Simulation summary

HT-clinoenstatite MgSiO3; r²SCAN; calculated band-gap energy: 5.49 eV [lab value: MgSiO3 (enstatite, Pbca): band gap = 8.8 eV (300 K, normal-incidence specular reflectance)]
Ca2CuNiN2 [Pmmm]; r²SCAN; calculated band-gap energy: 0.00 eV
GaGe14VO32 [Cm]; HSE06; calculated band-gap energy: 2.38 eV
Ca2(O2)Cl2 [C2/m]; optB86b-vdW; calculated band-gap energy: 3.74 eV
Al4GeAs2I2 [C222_1]; HSE06+D3; calculated band-gap energy: 1.99 eV
gurimite (Ba3V2O8); DD-r2SCANH with spin-orbit coupling; calculated band-gap energy: 6.65 eV [lab value: band gap = 3.8 eV (powder, diffuse reflectance)]
Ba4Ge4H [Pmc2_1]; r2SCAN+rVV10; calculated band-gap energy: 0.00 eV
ThCr2Si2-type LaCo2Si2 [I4/mmm]; r²SCAN; calculated band-gap energy: 0.00 eV